According to r2SCAN, Na₃Sr₃AsSb₂ in P-62m has a static dielectric constant of 14.9.

According to r2SCAN, ordered Cd₀.₅Mg₀.₅S₀.₅Se₀.₅ in P3m1 has a static dielectric constant of 7.8.

At the PBEsol level, SbAsN₆ in R3 (under uniaxial strain of +1.5% in the [11-20] direction, other dimensions fixed) (remark: doubtful) shows a static dielectric constant of 16.2.

According to r2SCAN, MgGe₂O₅ in Cmcm has a static dielectric constant of 12.0.

According to PBEsol, CaB₂O₄ in Cccm has a static dielectric constant of 8.1.

At the r2SCAN level, the sodium yttrium bismuth telluride Na₂YBiTe₄ in P2/m shows a static dielectric constant of 24.5.

According to PBEsol, ScHf2NbO8 in I-4 has a static dielectric constant of 47.9.

According to PBEsol, CdHg₂S₂Se in C2 (remark: doubtful) has a static dielectric constant of 21.0.

According to r2SCAN, the lithium aluminum oxide LiAlO₂ in I-42d (in the LiGaO₂ lattice) has a static dielectric constant of 6.4.

At the r2SCAN+D4 level, 3C-SiC in F-43m shows a static dielectric constant of 9.8. Experiment gives it a static permittivity of 10 (3C).

At the r2SCAN level, ordered Cd₂Si₀.₅Ge₀.₅O₄ in F-43m (in the Zn₄SiGeO₈ lattice) shows a static dielectric constant of 7.8.

According to PBEsol, MgHgS2 in Cm has a static dielectric constant of 17.7.

According to PBEsol, the cesium potassium sulfide CsKS in P4/nmm has a static dielectric constant of 11.0.

At the r2SCAN level, ordered ZnSn₀.₅Si₀.₅O₃ in R3 shows a static dielectric constant of 17.2.

At the r2SCAN+D3(BJ) level, the lithium platinum oxide Li₂PtO₃ in C2/m (at 10 GPa) shows a static dielectric constant of 12.2.

According to PBEsol, the cadmium beryllium zinc sulfide CdBeZn₂S₄ in P3m1 (applied [1-100]–[0001] shear of +6.75%) has a static dielectric constant of 9.0.

At the r2SCAN+D3(BJ)-ATM level, CsClF₆ in R-3 (+1.6% equibiaxial strain in (0001), other strain components zero) shows a static dielectric constant of 8.6.

At the r2SCAN level, the barium oxide BaO in P6₃mc shows a static dielectric constant of 17.3. As measured, BaO (Fm-3m) has a static permittivity of 34 (dielectric measurement up to radio frequencies).

At the r2SCAN level, NiAs-type MgTe (applied [1-100]–[11-20] shear of +3%) shows a static dielectric constant of 18.6. As measured, unstrained MgTe (β, wurtzite, P63mc) has a static permittivity of 6.1.

According to PBEsol, Be₃CdSeTe₃ in R3m (remark: doubtful) has a static dielectric constant of 10.1.

At the PBEsol level, Sc₂SiGeO₇ in Cm (-1.5% equibiaxial strain in (001)) shows a static dielectric constant of 11.5.

According to PBEsol, the yttrium gallium fluoride YGaF₆ in Fm-3m (+2% equibiaxial strain in (001), other strain components zero) has a static dielectric constant of 6.5.

At the PBEsol level, the sodium palladium hydride Na₂PdH₆ in Fm-3m (under uniaxial strain of +3% in the [001] direction) shows a static dielectric constant of 7.7.

At the PBEsol level, Ca₃GeN₃ in R-3 (remark: doubtful) shows a static dielectric constant of 15.2.

At the PBEsol level, KZrAsO₅ in C2/c shows a static dielectric constant of 21.4.

At the r2SCAN+D4 level, LiLuC₂O₆ in R-3 (under uniaxial strain of +0.8% in the [0001] direction) shows a static dielectric constant of 10.5.

At the r2SCAN level, NaLiAg₂HfS₄ in P-42m (+2% equibiaxial strain in (001), other strain components zero) shows a static dielectric constant of 6.8.

At the LDA level, NaGaO2 in R-3m shows a static dielectric constant of 10.3.

According to PBEsol, Mg₂BiSbO₆ in R-3 has a static dielectric constant of 22.9.

At the r2SCAN level, the rubidium lead iridium hydride RbPbIrH₆ in P3m1 shows a static dielectric constant of 20.0.

At the PBEsol level, the rubidium barium mercury arsenide RbBaHgAs in F-43m (remark: doubtful) shows a static dielectric constant of 39.3.

According to r2SCAN+D3(BJ), the calcium magnesium tin oxide CaMgSn₂O₆ in R3 has a static dielectric constant of 10.1.